Computed values

- K2GaInO4 in P2/m: GGA-PBEsol static dielectric constant 13.2
- OsGaAl in I4mm: RPA@r²SCAN formation energy -0.41 eV per atom
- Y2Fe4Si3Ge in Amm2: HSE06 hybrid DFT calculated band gap 0.00 eV
- Ag2P in Fm-3m: r²SCAN+SOC volume 18.5 Å³ per atom
- RuRh2Ag in P4/mmm: GGA-PBEsol lowest optical phonon at the zone centre (negative if imaginary) 106.1 cm⁻¹, resistivity from phonons at 300 K (in the basal plane) 8.921 μΩ cm, resistivity from phonons at 300 K (along c) 12.46 μΩ cm, electron-phonon coupling constant λ 0.461, electrons' mean free path at 300 K 8.350 nm
- ordered Ba0.5Ca0.5As in P-6m2: OFR2 volume 30.5 Å³ per atom
- Cs6B2S5O in Pm: MACE-MPA-0 (machine-learned potential) highest zone-centre vibration of the computed cell 1256 cm⁻¹, energy of mixing from Cs3BO3 and Cs3BS3 in the P63/m structure 11.65 meV/atom
- Sr2AgSb in R-3m: HSE06 hybrid DFT formation energy -0.76 eV per atom
- Zn2Ga3ScO8 in R-3m: r2SCAN meta-GGA lowest optical phonon at the zone centre (negative if imaginary) 122.2 cm⁻¹, mean electronic relative permittivity 3.962, long-wavelength refractive index (mean over directions) 1.990, birefringence (extraordinary less ordinary index) 0.035
- Ca3Sn2PbTe6 in C2/m: PET-OMAD-S (machine-learned potential) lowest optical phonon at the zone centre (negative if imaginary) 19.91 cm⁻¹
- cubic BAs: mBEEF volume 13.6 Å³ per atom [lab value: volume 13.63 Å³/atom (diffraction)]
- Pb2FeNbO6 in P4/mmm: GGA-PBEsol (remark: doubtful) volume 12.4 Å³ per atom